Calculated properties

With revPBE+D3(BJ), we obtain for rock-salt silver iodide an average volume per atom of 26.8 Å^3/atom. When AgI (P6mm) is measured, the volume is 34.45 Å³/atom (diffraction). Calculations on Si3GeSn2 (space group Imm2, No. 44) (ε_[010] = +2%, uniaxial) with DFT-PBE yield an average volume per atom of 26.2 Å^3/atom.